Simulation summary

HfSiTe [P4/nmm], +3% uniaxial strain along [110] by PBE+D3(BJ) => cell volume per atom 20.7 Å^3/atom; vs expt.: unstrained HfSiTe (P4/nmm): volume = 21.84 Å³/atom (diffraction)
monoclinic GeSi₃O₈ [C2/m, no. 12], (100) biaxial strain, ε = +1% by CHGNet 0.3.0 (machine-learned potential) => energy relative to the unstrained structure 2.223 meV/atom, half-trace of the in-plane stress tensor (compression negative) 4.199 GPa
Ca2YTaF12 [C222], on the lattice of Sr2YTaF12 by PBE0@PBE => calculated minimum direct band gap 8.012 eV
orthorhombic Ca₆SiGeO₂ [Imm2, no. 44] by MACE-MPA-0 (machine-learned potential) => cell volume per atom 21.6 Å^3/atom
In2AlSb3 [P3m1], -1% uniaxial strain along [11-20] by LAK => calculated energy gap 0.38 eV
trigonal Ge₃Si [P3m1, no. 156], (0001) biaxial strain, ε = -4.5% by GGA-PBE => a 3.824 Å, lattice parameter c 13.34 Å, mass density 4.838 g/cc, average distance from each atom to its closest neighbor 2.381 Å, smallest first-neighbour distance of germanium 2.366 Å, largest Ge–ligand distance in the first coordination shell 2.476 Å
Hg3Al [I4/mmm] by GGA-PBEsol => calculated energy gap 0.00 eV
cubic Al₃Zn [Pm3̄m, no. 221] by PET-OMat-S (machine-learned potential) => heat of formation 0.03 eV per atom
trigonal VSn₂Se₆ [P3̄m1, no. 164] by LDA => cell volume per atom 22.7 Å^3/atom
cubic PdRu₃ [Pm3̄m, no. 221] by PET-OMat-S (machine-learned potential) => lowest zone-center optical phonon frequency (negative if imaginary) 90.97 1/cm
PtNi4Si10 [Immm] by GGA-PBE => cell volume per atom 14.1 Å^3/atom
rhombohedral KNbO3 [R3m] by PET-OMAD-S (machine-learned potential) => lowest zone-center optical phonon frequency (negative if imaginary) 174.3 1/cm
tetragonal TiCoNiAl [P4mm, no. 99] by GGA-PBEsol (remark: doubtful: it includes the strain energy of another functional's geometry) => heat of formation -0.50 eV per atom
trigonal YSc₂N₃ [P3̄m1, no. 164], ε_[11̄00] = -1.6%, uniaxial by PET-OMAD-S+D3(BJ) (machine-learned potential) (remark: without LO-TO splitting) => highest Γ-point phonon frequency 660 1/cm
tetragonal K₂TaNbO₆ [P4mm, no. 99] by MACE-MPA-0 (machine-learned potential) => cell volume per atom 13.4 Å^3/atom
cubic Mo₄FeSe₈ [F4̄3m, no. 216] by MACE-MPA-0 (machine-learned potential) => heat of formation -0.49 eV per atom